DFT results

Compound & Space group & Method & Remark & Computed band gap [eV] & expt. \\
\hline
Pb3Bi2S6 & Cmcm & HSE06 & it relaxed far from the starting structure & 1.2 & - \\
akermanite Ca$_2$MgSi$_2$O$_7$ & - & MS2 & - & 4.9 & optical gap = 7.0 eV (roughly, between 10 K and room temperature, from the excitation spectra of Eu²⁺) \\
Ag$_2$WO$_4$ & Pnn2 & PBE0 & - & 4.1 & optical gap = 3.22 eV (at an unstated temperature, on a commercial sample) \\
LiBa$_4$Ta$_3$O$_{12}$ & P6$_3$mc & r2SCANh & - & 4.5 & - \\